Simulation summary

According to PBE+D3(BJ), hexagonal MoTiS4 [P-6m2, hexagonal] ((0001) plane strained biaxially by -4.5%) has a density of states within about 0.2 eV of the Fermi level of 0.183 states/eV per atom, an energy relative to the unstrained cell of 61.11 meV/atom and a mean in-plane stress, positive in tension of -12.72 GPa.
At the PW91 level, orthorhombic ordered NiGe0.5Si0.5 [Pmn2_1, orthorhombic] (-1% axial strain in the [010] direction) shows a density of states within about 0.2 eV of the Fermi level of 0.282 states/eV per atom.
According to vdW-DF-cx, dhcp cobalt metal has a density of states within about 0.2 eV of the Fermi level of 0.912 states/eV per atom, a mean Fermi velocity of 3.226 10⁵ m/s, a spin polarisation near the Fermi level of -63.28 % and a largest spin moment on one atom of 1.601 μB. As measured, Co (phase not stated) has an ordered moment of 1.71 μB (for Co, net of 3d and 4s parts, neutron diffraction).
According to PW91, AgNiSn2 [P-3m1] has a density of states within about 0.2 eV of the Fermi level of 0.451 states/eV per atom and a mean Fermi velocity of 7.474 10⁵ m/s.
At the DFT (PBE) level, IrPt3Ge2Si2 [Pm] (+3% biaxial strain in the (001) plane, other dimensions held) shows a density of states within about 0.2 eV of the Fermi level of 0.319 states/eV per atom, an energy relative to the unstrained cell of 31.40 meV/atom and a mean in-plane stress, positive in tension of 9.857 GPa.
At the DFT-LDA level, B2 ZnY [Pm-3m, cubic] shows a density of states within about 0.2 eV of the Fermi level of 1.183 states/eV per atom, a shear modulus (Hill average) of 35.48 GPa, a Young's modulus (Hill average) of 91.72 GPa, an elastic constant C11 of 103.5 GPa, an elastic constant C12 of 58.79 GPa and an elastic constant C44 of 48.34 GPa. Measurements on it find a C11 of 94 GPa, a C12 of 46.5 GPa (single crystal, single-crystal measurement) and a C44 of 47.3 GPa (single crystal, single-crystal measurement).
At the DFT (PBE) level, Ni3Al4 [C2/m] shows a density of states within about 0.2 eV of the Fermi level of 0.495 states/eV per atom.
According to DFT (PBE), a sheet of CaGeSe3 has a density of states within about 0.2 eV of the Fermi level of 0.749 states/eV per atom.
At the DFT (PBE) level, monoclinic Re2TiTa [P2/m, monoclinic] ((001) plane strained biaxially by -0.5%) shows a density of states within about 0.2 eV of the Fermi level of 0.512 states/eV per atom, an energy relative to the unstrained cell of 1.002 meV/atom and a mean in-plane stress, positive in tension of -1.985 GPa.
At the PBEsol+SOC level, La2Ni2I [P-6m2] (-0.75% biaxial strain in the (11-20) plane) shows a density of states within about 0.2 eV of the Fermi level of 0.926 states/eV per atom.
At the DFT-LDA level, rhombohedral NbTiCSi [R3m, rhombohedral] shows a density of states within about 0.2 eV of the Fermi level of 0.593 states/eV per atom and a mean Fermi velocity of 4.195 10⁵ m/s.
At the DFT (PBE) level, cubic PbSi [Fm-3m, cubic] shows a density of states within about 0.2 eV of the Fermi level of 0.592 states/eV per atom, a mean Fermi velocity of 13.18 10⁵ m/s and an energy relative to the I-4m2 structure of -20.37 meV/atom.